Computed values

r2SCANh predicts that orthorhombic CsTbCdSe<sub>3</sub> (space group Cmcm) has an atomic volume of 32.1 Å³ per atom. In experiments on it, the volume is 31.23 Å³/atom (153 K, diffraction).

HSE06 with spin-orbit coupling predicts that orthorhombic BaLa<sub>2</sub>In<sub>2</sub>S<sub>7</sub> (space group Pbam) (r2SCAN-optimized structure) has a theoretical band gap E<sub>g</sub> of 2.23 eV.

DFT-r2SCAN gives hexagonal Cs<sub>2</sub>W<sub>3</sub>O<sub>9</sub>(TeO<sub>3</sub>) (space group P6<sub>3</sub>) a polycrystalline shear modulus G of 30.2 GPa, an aggregate Young's modulus of 77.0 GPa, a polycrystalline Poisson's ratio ν of 0.277, an elastic tensor component C<sub>11</sub> of 162 GPa, an elastic tensor component C<sub>12</sub> of 65.1 GPa and an elastic tensor component C<sub>13</sub> of 29.4 GPa.

PET-MAD (a learned potential that was trained on r2SCAN), at its own relaxed structure and not DFT's gives antimonselite (Sb<sub>2</sub>Se<sub>3</sub>) an atomic volume of 29.6 Å³ per atom. Measurements on it find a volume of 26.92 Å³/atom (diffraction).

r2SCAN+U, corrected for spin-orbit coupling gives rhombohedral BiFeO3 (space group R3c) a formation energy from the elements of -1.44 eV per atom.

BLYP gives cubic RbBH<sub>4</sub> (space group F-43m) a theoretical minimum vertical gap between the valence and conduction bands of 6.05 eV.

DFT (LDA) predicts that Fe2P-type Pt<sub>2</sub>Ge has a cell parameter a of 6.712 Å and a c lattice constant of 3.442 Å. As measured, it has a = 6.683, c = 3.527 Å (Fe2P type).

revPBE+D3 predicts that corundum-type V<sub>2</sub>O<sub>3</sub> has a local spin moment on V of 1.12 μ_B. As measured, it has an ordered moment of 1.2 μB (for V).

r2SCAN+D3 gives Nb<sub>2</sub>AlC MAX phase (remark: without LO-TO splitting) a highest phonon wavenumber at q = 0 (without LO–TO splitting) of 643 cm-1.

r2SCAN+rVV10 gives jamesonite (Pb<sub>4</sub>FeSb<sub>6</sub>S<sub>14</sub>) a local spin moment on Fe of 3.35 μ_B.

r2SCANh gives monoclinic NaAsS<sub>2</sub> (space group P2<sub>1</sub>/c) a cell parameter a of 5.856 Å, a length of lattice vector b of 11.523 Å, a c lattice constant of 5.597 Å and a unit-cell angle β of 90.74 deg.

DFT-HSE06 gives orthorhombic AlO(OH) (space group Pmn2<sub>1</sub>) an atomic volume of 7.0 Å³ per atom. As measured, AlO(OH) (Pmn21) has a volume of 7.05 Å³/atom (diffraction).

PET-OMATPES (a learned potential that was trained on r2SCAN), at its own relaxed structure and not DFT's predicts that B4C (space group Cm) has a formation energy from the elements of -0.12 eV per atom. Measurements on B4C (R-3m) find a formation enthalpy of -71.1 kJ/mol (298.15 K).

B3LYP gives delafossite AgInO2 (space group R-3m) a formation energy from the elements of -1.17 eV per atom.

B3LYP predicts that cubic Pd<sub>2</sub>ZrSn (space group Fm-3m) has an atomic volume of 18.6 Å³ per atom.

rev-vdW-DF2 predicts that MnPt (space group P4/mmm) has a local spin moment on Mn of 3.61 μ_B. Experimentally, MnPt (P4/mmm) has an ordered moment of 4.3 μB (for Mn, atomically ordered).